Within DFT-r2SCAN, monoclinic Te₄O₁₁F₂ [C2/c, monoclinic] is found to have a volume of 11.3 Å³/atom.

Within DFT-r2SCAN, Mn2Fe3Al3 [I4/mmm] is found to have a formation energy of -0.20 eV/atom.

cubic elpasolite Rb₂NaLuF₆ was studied in DFT-HSE06, where its theoretical band gap equals 8.66 eV.

monoclinic Ni₅O₄(AsO₄)₂ [C2, monoclinic] was studied in r2SCAN+U, where its largest atomic moment equals 1.68 μB, its magnetisation equals 0.12 T and its lead of parallel spins over the best other order equals -3 meV per magnetic atom.

Within DFT-r2SCAN, orthorhombic VMo₂C₂ [Pnma, orthorhombic] is found to have a density of 8.02 g/cm³, a cohesive energy of 6.53 eV/atom and a states at Fermi level of 0.554 per eV per atom.

orthorhombic SnICl [Pmn2₁, orthorhombic] was studied in r2SCAN+rVV10, where its density equals 4.91 g/cm³, its energy above competing phases equals 31 meV/atom and its cohesive energy equals 2.94 eV/atom.

monoclinic Cr₂VO₅ [C2/c, monoclinic] was studied in r2SCAN+U, where its formation energy equals -2.38 eV/atom.

Within DFT-r2SCAN, TiGa3 [Pm-3m] is found to have a density of 6.92 g/cm³, a cohesive energy of 3.63 eV/atom and a states at Fermi level of 0.564 per eV per atom.

tetragonal LiClO₄ [I4₁/amd, tetragonal] was studied in DFT-r2SCAN, where its volume equals 11.8 Å³/atom. When LiClO4 (Pnma) is measured, the volume is 12.05 Å³/atom (diffraction).

Within DFT-PBE, hexagonal Y₅Al₃ [P6₃/mcm, hexagonal] is found to have a formation energy of -0.30 eV/atom.

Within DFT-r2SCAN, hexagonal MnBe₃ [P6₃/mmc, hexagonal] is found to have a volume of 9.0 Å³/atom.

Within DFT-PBE, cubic Fe₇Pt [Im-3m, cubic] is found to have a formation energy of -0.04 eV/atom.

Within r2SCAN+U, rhombohedral MnSiO₃ [R-3, rhombohedral] is found to have a density of 4.57 g/cm³ and an energy above competing phases of 108 meV/atom. Experiment gives MnSiO3 (triclinic, P-1) a density of 3.71 g/cm³.

Within DFT-r2SCAN, rhombohedral Mg₂ZrTiO₆ [R3, rhombohedral] is found to have a formation energy of -3.30 eV/atom.

hexagonal CsMgI₃ [P6₃/mmc, hexagonal] was studied in DFT-HSE06, where its theoretical least direct gap equals 4.18 eV. Experimentally, it has a band gap of 4.8 eV (CsNiCl3 type, approximate value).

Within DD-r2SCANH, KBF4 [P4/n] is found to have a theoretical band gap of 15.03 eV.